DFT results

1. GaAl2P2Sb (space group P3m1): LDA incompressibility 76 GPa
2. K (space group Im-3m), +2% uniaxial strain along [110]: PBEsol atomic volume 71 Å³ per atom [lab value: unstrained K (Im-3m): volume = 75.62 Å³/atom (diffraction)]
3. Sc3PtAu2 (space group P-3m1): PBEsol incompressibility 128 GPa
4. ZrLi (space group Pm-3m): RPBE (remark: without LO-TO splitting) highest optical phonon frequency at Γ 389 cm^-1